First-principles data

[r2SCAN] pyrochlore lutetium dititanate, +0.5% uniaxial strain along [001]: direction-averaged optical dielectric constant = 5.475, n_avg (long-wavelength limit, mean over directions) = 2.340, signed birefringence (nε − nω) = 0.006
[r2SCAN+rVV10] α-PbO (P4/nmm), +1.6% uniaxial strain along [100]: lowest ω_opt(Γ) (< 0 if imaginary) = 85.89 cm^-1
[HSE03] NbMo3 (No. 71): near-Fermi-level density of states (DOS, window half-width ≈ 0.2 eV) = 0.390 states/eV per atom, average vF = 8.301 10⁵ m/s
[r2SCAN+D3(BJ)] AlBr2I (No. 2), at 2 GPa (remark: without LO-TO splitting): ω_max(Γ) = 466 cm^-1
[revTPSS] MgScIrPt (No. 216): average vF = 4.503 10⁵ m/s
[r2SCAN] M-yttrium orthotantalate (No. 15), at 1.5 GPa: lowest ω_opt(Γ) (< 0 if imaginary) = 116.4 cm^-1
[evGW0@r2SCAN] BaScF5 (No. 123), on the lattice of BaYF5: computed Eg (direct) = 9.497 eV
[PET-OMat-S (machine-learned potential)] VNi6In (No. 123): polycrystalline shear modulus in the Voigt-Reuss-Hill approximation = 82.23 GPa, isotropic Young's modulus in the Voigt–Reuss–Hill (VRH) scheme = 213.9 GPa, C11 = 258.4 GPa, C12 = 141.2 GPa, C13 = 139.9 GPa, C33 = 250.3 GPa
[SCC-DFTB (tight binding)] Si (C2/m): computed band gap Eg = 1.1 eV [experimental value: Si (diamond structure, Fd-3m): band gap 1.12 eV]
[r2SCAN] TaVGa (No. 74), -1% biaxial strain in the (100) plane: volume per atom = 15 Å3/atom
[PBEsol+SOC] Zr2FeZn3 (No. 166): net magnetization = 0.0 μB/atom
[HSEsol+SOC] TaSi (No. 62), +0.5% uniaxial strain along [001]: computed band gap Eg = 0.0 eV
[r2SCAN] RbAuS (Cmcm), on the lattice of KAuS: lowest ω_opt(Γ) (< 0 if imaginary) = 39.92 cm^-1
[BEEF-vdW] CuAl4 (No. 166): volume per atom = 15 Å3/atom
[r2SCAN] TiNb2Ni2Ru (No. 139): crystallographic density Dx = 8.747 g/cm³, average nearest-neighbor distance ⟨dNN⟩ = 2.626 Å, lattice parameter a = 4.042 Å, length of lattice vector c = 21.02 Å, average distance between Ru and its 14 nearest neighbours = 2.823 Å, average distance between Ni and its 14 nearest neighbours = 2.858 Å
[PBEsol] Ca3Cd2Al (No. 123) (remark: without LO-TO splitting): ω_max(Γ) = 214 cm^-1
[r2SCAN] Cd3Hg3SeTe5 (No. 25): computed Eg (direct) = 0.196 eV
[r2SCAN+SOC] Cd2HgZnSTe3 (No. 38): ΔE_mix vs. Amm2 Cd3ZnSTe3 and Amm2 Hg3ZnSTe3 = -8.675 meV per atom
[QSGW] TlBiF6 (No. 166): computed Eg (direct) = 6.382 eV
[PET-OMat-S (machine-learned potential)] InCrO2 (No. 166): volume per atom = 13 Å3/atom
[PBEsol] KLaSi2O6 (No. 225): volume per atom = 10 Å3/atom
[Stillinger-Weber (force field)] CdHgZnSe3 (No. 25): volume per atom = 26 Å3/atom
[PET-OMat-S (machine-learned potential)] Hf2VIn (P4/mmm): polycrystalline shear modulus in the Voigt-Reuss-Hill approximation = 44.47 GPa, isotropic Young's modulus in the Voigt–Reuss–Hill (VRH) scheme = 116.8 GPa, C11 = 139.8 GPa, C12 = 97.41 GPa, C13 = 86.45 GPa, C33 = 125.0 GPa
[BEEF-vdW] Ta2TiC3 (No. 129): volume per atom = 11 Å3/atom
[HSE06] Ca2IrO3 (No. 71): computed band gap Eg = 0.0 eV
[PBEsol] Si3C2 (Cm), -0.8% biaxial strain in the (001) plane: lowest ω_opt(Γ) (< 0 if imaginary) = 151.6 cm^-1
[r2SCAN-L] Ta5VC3 (P3m1): near-Fermi-level density of states (DOS, window half-width ≈ 0.2 eV) = 0.293 states/eV per atom
[MACE-MPA-0 (machine-learned potential)] Cd2ScPd2 (C2/m) (remark: doubtful: the cell is unstable against strain in DFT): B0 = 84 GPa
[r2SCAN] MnGa12 (Im-3): computed band gap Eg = 0.0 eV
[HSE06] Mg2Cd2SeS3 (Imm2): computed band gap Eg = 1.5 eV
[MGGAC] YLuAt6 (Amm2): harmonic average of the effective mass of holes over crystal directions = 1.015 m_e
[PBEsol] cubic tricopper nitride: volume per atom = 13 Å3/atom [experimental value: volume 13.87 Å³/atom (diffraction)]